Calculated properties

We ran DFT (PBE) on TaNbMo2P4 [Pmm2] and found that its ρ is 8.027 g/cm^3, its nearest-neighbor distance averaged over all atoms is 2.495 Å, its a-axis lattice constant is 3.254 Å, its lattice parameter b is 3.288 Å, its cell parameter along the c axis is 11.40 Å and its average nearest-neighbor distance at the 6-coordinate Nb site is 2.513 Å.
We ran PBE+D3(BJ) on Ag3Au3Sb2 [R3m] (at 16 GPa) and found that its density of states within about 0.2 eV of the Fermi energy is 0.386 states/eV per atom.
When lithium hexafluoromanganate(IV) [P-31m] is calculated with CHGNet 0.3.0 (machine-learned potential), the volume per atom is 10.4 Å³ per atom. In the lab, Li2MnF6 (P-3m1) shows a volume of 10.44 Å³/atom (diffraction).
When ZnAl7 [P4/mmm] is calculated with DFT (PBEsol) (remark: without LO-TO splitting), the ω_max(Γ) is 323 1/cm.
When CoCl2 [C2/m] (on the lattice of FeCl2) is calculated with DFT-LDA, the magnetization M is 0.00 μB per atom.
We ran PBE+U on VCu2CaF8 [I-4] and found that its enthalpy of formation is -2.74 eV/atom.
When ZrPtSi2 [Pmc21] (-1% uniaxial strain along [010]) is calculated with DFT (PBEsol), the density of states within about 0.2 eV of the Fermi energy is 0.503 states/eV per atom, the ΔE vs. the undeformed cell is 1.048 meV per atom and the uniaxial normal stress (compression negative) is -1.966 GPa.
When Ni7AuIn4 [P-6m2] (at 8 GPa) is calculated with DFT (PBEsol), the volume per atom is 13.6 Å³ per atom.
We ran EAM (force field) on ordered W0.25Mo0.75 [C2/m] (-0.5% biaxial strain in the (010) plane) and found that its ΔE vs. the undeformed cell is 1.221 meV per atom and its mean in-plane stress σ_∥ (positive = tensile) is -2.504 GPa.
We ran DFT-LDA on NiSi [Pmmn] (remark: doubtful: it includes the strain energy of another functional's geometry) and found that its energy relative to the P213 phase is -42.97 meV per atom.
When Mg3ZnO4 [P4/mmm] is calculated with r2SCAN meta-GGA, the calculated band-gap energy is 3.53 eV.
When BiCa6SbN2 [Fm-3m] is calculated with DFT (PBEsol), the volume per atom is 22.4 Å³ per atom.
When Cu3Au-type Ir3Ta (+1.5% biaxial strain in the (001) plane) is calculated with CHGNet 0.3.0 (machine-learned potential), the ΔE vs. the undeformed cell is 3.112 meV per atom and the mean in-plane stress σ_∥ (positive = tensile) is 2.065 GPa.
We ran DFT (PBEsol) on a sheet of Cr4S3OBr4 and found that its a-axis lattice constant is 6.836 Å, its lattice parameter b is 8.995 Å, its nearest-neighbor distance averaged over all atoms is 2.283 Å, its geometric thickness (center to center of the outermost atoms) is 5.604 Å, its minimum first-shell coordination distance d_min of O is 2.063 Å and its largest O–ligand distance in the first coordination shell is 2.154 Å.
When MoW2N3 [Amm2] (+3% biaxial strain in the (010) plane) is calculated with BLYP, the calculated band-gap energy is 0.00 eV.
We ran optB88-vdW on Ni5Pt [P2/m] (+2.25% uniaxial strain along [010]) and found that its magnetization M is 0.59 μB per atom.
When CuSbSe2 [R3m] is calculated with r2SCAN meta-GGA, the volume per atom is 25.8 Å³ per atom.
When CdZnTe2 [P-4m2] (+2.4% biaxial strain in the (110) plane, other dimensions held) is calculated with r2SCAN meta-GGA, the lowest ω_opt(Γ) (< 0 if imaginary) is 47.61 1/cm.
We ran DFT-LDA on Zn2CdMgO4 [Pm] and found that its enthalpy of formation is -1.89 eV/atom.
When potassium monofluorophosphate [Pnma] (+1.2% uniaxial strain along [100]) is calculated with DFT (PBEsol), the conduction-band effective mass is 0.53 mₑ.
We ran DFT (PBEsol) on Ti5Ge3 [P63/mcm] (+1.5% uniaxial strain along [0001]) and found that its mean lateral strain ε_lat is -0.203 %.
We ran r2SCAN meta-GGA on MoTiB2 [I41md] (on the lattice of MoMnB2) and found that its density of states within about 0.2 eV of the Fermi energy is 0.195 states/eV per atom.
We ran MACE-MPA-0 (machine-learned potential) on Ga2Al2PN3 [Amm2] (Ama2 order) and found that its bulk modulus B_0 is 120 GPa.
When In2AuNi2 [P3m1] is calculated with rev-vdW-DF2, the density of states within about 0.2 eV of the Fermi energy is 0.508 states/eV per atom.